{"compound": "In3GaP2Sb2", "space_group": "Cm", "system": "at 2 GPa", "method": "SG4", "volume [Å^3/atom]": 27.1}
{"compound": "YScCu2Ga2", "space_group": "P-3m1", "system": "external pressure of 9 GPa", "method": "vdW-DF3-opt1", "volume [Å^3/atom]": 15.9}
{"compound": "Zr2Te3SeCl4", "space_group": "Cm", "method": "HSE06", "volume [Å^3/atom]": 32.2}
{"compound": "BS (boron monosulfide)", "space_group": "P-3m1", "method": "rev-vdW-DF2", "volume [Å^3/atom]": 13.8}
{"compound": "Mg2Si", "space_group": "P-62m", "experiment": "Mg2Si (Fm-3m): volume = 21.22 Å³/atom (diffraction)", "method": "PBEsol", "volume [Å^3/atom]": 19.3}
{"compound": "NaBeAs", "space_group": "P63/mmc", "experiment": "volume = 18.85 Å³/atom (diffraction)", "method": "r2SCAN+D4", "volume [Å^3/atom]": 18.4}
{"compound": "ordered SrRu2SiAs0.5P0.5", "space_group": "Amm2", "method": "PET-OMat-S (machine-learned potential)", "volume [Å^3/atom]": 18.7}
{"compound": "SbNO", "space_group": "Cc", "method": "r2SCAN", "volume [Å^3/atom]": 20.2}